tetradymite-type Sb$_2$Te$_2$Se [No. 166], element: Sb | r²SCAN+rVV10, harmonic | lowest Γ-point optical phonon frequency (r2SCAN, negative if imaginary) 44 1/cm | highest zone-centre mode frequency from r²SCAN, neglecting LO–TO splitting 184 1/cm | lowest wavenumber of the cell-doubling phonons calculated with r2SCAN (negative if imaginary) 16 1/cm | softest unstable phonon frequency calculated with the r2SCAN functional (negative, or 0 if there is none) 0 1/cm | maximum phonon energy ħω_max (r²SCAN) 186 1/cm | mean phonon wavenumber at the r²SCAN level 95 1/cm; vs measured: highest zone-centre phonon 168 cm⁻¹ (rhombohedral tetradymite-type, 300 K, polarised micro-Raman)
K6ZnSe4 [P63mc] | HSE | theoretical minimum direct energy gap 2.58 eV
Hg3ZnTe4 [I-42m], (102) surface | r²SCAN+rVV10 | E$_{surf}$ 0.30 J m⁻²
HfZrSeS$_5$ [No. 6] | HSE | theoretical band gap 1.77 eV
Ti$_6$C$_2$N [No. 12] | r²SCAN | ρ$_{calc}$ 4.64 g/cm^3 | signed distance to the hull of all other phases (positive above) 37 meV/atom | energy of cohesion 6.30 eV/atom | density of states at the Fermi energy 0.85 per eV per atom
Cu$_2$CdSnTe$_2$S$_2$ [No. 5], gap: own, wavelength: 365, period: 100, width: 30, height: 150 | Meep, on r²SCAN+rVV10 | extinction ratio of the wire grid at 365 nm 18.3 dB | WGP transmission T (λ = 365 nm) 72 %
HgCd$_2$S$_3$ [No. 9], temperature: 300, mass of: Hg, mass: 112.4 | Boltzmann equation in r²SCAN, with Hg's mass set to 112.4 | relative weight of four-phonon processes in the scattering of heat-conducting phonons at 300 K after changing the mass of one atomic species (r2SCAN Boltzmann transport) 41.5 % | mean free path Λ$_{50}$ at which the normalized cumulative κ$_{lat}$ reaches 0.5 (r²SCAN BTE, one element's mass modified, T = 300 K) 27.0 nm | BTE-calculated LTC along the a axis at 300 K using r2SCAN with one element assigned a different mass 1.97 W m-1 K-1 | b-axis lattice thermal conductivity at 300 K (BTE, r2SCAN) with the atomic mass of one element changed 1.87 W m-1 K-1 | κ$_{ph}$ ∥ c (300 K, phonon BTE, DFT-r2SCAN, modified mass for one element) 1.99 W m-1 K-1
Al$_2$GeO$_5$ [No. 63] | r²SCANh | ε$_s$ 11.5
cubic perovskite BaTiO$_3$ | r²SCAN0, of the electrons alone, at long wavelengths | double refraction 0.000 | refractive index (RI) 2.261; vs measured: refractive index 2.42 (cubic, paraelectric phase at the Curie point); BaTiO3 (P4mm): size of the birefringence 0.07 (single crystal)
TlPbBr$_3$ [No. 63] | HSEsol | electronic part of the relative permittivity (ε$_{el}$) 4.85 | minimum optical vibrational frequency 14 1/cm | maximum phonon frequency ω$_{max}$ 146.1 1/cm
LaGaTe$_2$ [No. 11] | HSE06, with r²SCAN's spin-orbit correction | theoretical photodiode band gap 1.45 eV
K2TbCl5 [Pnma, No. 62] | r²SCAN | formation energy per atom -2.51 eV/atom
(102)-oriented Zn$_2$PI surface [No. 122] | r²SCAN | E$_{surf}$ 0.48 J m⁻²
Rb3AuPb4 [Pmmn] | r²SCAN | formation energy per atom -0.37 eV/atom
(111)-oriented Sc$_2$OsPt surface [No. 225] | r²SCAN+rVV10 | E$_{surf}$ 2.45 J m⁻²
Ba2LuSbO6 [Fm-3m] | r²SCANh | theoretical minimum direct energy gap 5.43 eV | theoretical E$_{gap}$ with SO coupling 5.43 eV | ρ$_{calc}$ 7.63 g/cm^3 | signed distance to the hull of all other phases (positive above) -122 meV/atom